| crystal | space group | system | method | result | experimental value |
|---|---|---|---|---|---|
| Ga3AlP2Sb2 | R3m, #160 | - | SevenNet-0 (machine-learned potential) | single-crystal elastic constant C44 13.46 GPa; ν_VRH 0.330; empirically predicted hardness HV 2.763 GPa; longitudinal acoustic velocity (polycrystalline average) 4.016 km s⁻¹; isotropic aggregate VS 2.023 km s⁻¹; elastic-constant Debye temperature TD 230.5 K | - |
| MgTe | F-43m, #216 | - | PBEsol | volume per atom 33.4 Å³ per atom | MgTe (P63mc): volume 32.42 Å³/atom (diffraction) |
| Ca3In2Ge | Cmmm, #65 | - | r²SCAN+rVV10 | volume per atom 26.3 Å³ per atom | - |
| TiGeO4 | P2/c | - | PET-OMat-S (machine-learned potential) | volume per atom 10.0 Å³ per atom | - |
| VW3 | Immm | - | PBEsol | lowest Γ-point phonon frequency excluding acoustic modes (imaginary reported as negative) 159.1 1/cm; e-ph coupling constant 0.174; electronic mean free path ℓ at 300 K 24.55 nm | - |
| LaZr2Ir2 | I4/mmm, #139 | - | r²SCAN | volume per atom 22.8 Å³ per atom | - |
| SiP | C2/m, #12 | [010] axis strained uniaxially by +1.5% | r²SCAN+D4 | strain energy 2.274 meV per atom; uniaxial stress (tension positive) 2.328 GPa | - |
| Sc6Bi3TeSe2 | C2/m, #12 | - | SevenNet-0 (machine-learned potential) | formation energy per atom -1.17 eV atom⁻¹ | - |
| SbP3S2Se4 | Cm, #8 | - | rVV10 | volume per atom 24.1 Å³ per atom | - |
| MgCd4Se5 | I-4m2, #119 | - | MS2 | computed Eg^dir 1.270 eV | - |
| Zn3CdAs4P4 | P1, #1 | - | HSE06 | frequency of the highest optical mode at Γ in the computed cell 392.0 1/cm; mixing energy relative to CdAsP and ZnAsP in the I212121 structure 5.696 meV per atom | - |
| CdSiP2 chalcopyrite | - | (001) biaxial strain, ε∥ = -1.5%, ε⊥ = 0 | r²SCAN | strain energy 6.097 meV per atom; avg. in-plane stress (+ = tension) -3.007 GPa | - |
| BaCa | P-3m1, #164 | - | PBEsol | formation energy per atom 0.05 eV atom⁻¹ | - |
| TaMoZnPt | Pmmm, #47 | - | PBEsol | bulk elastic modulus 228 GPa | - |
| NaAlS2 | R-3m, #166 | - | vdW-DF2 | direction-averaged hole mass mh (harmonic mean) 0.822 m_e | - |
| WRh4 | I4/mmm, #139 | - | RPA@r²SCAN | formation energy per atom -0.07 eV atom⁻¹ | - |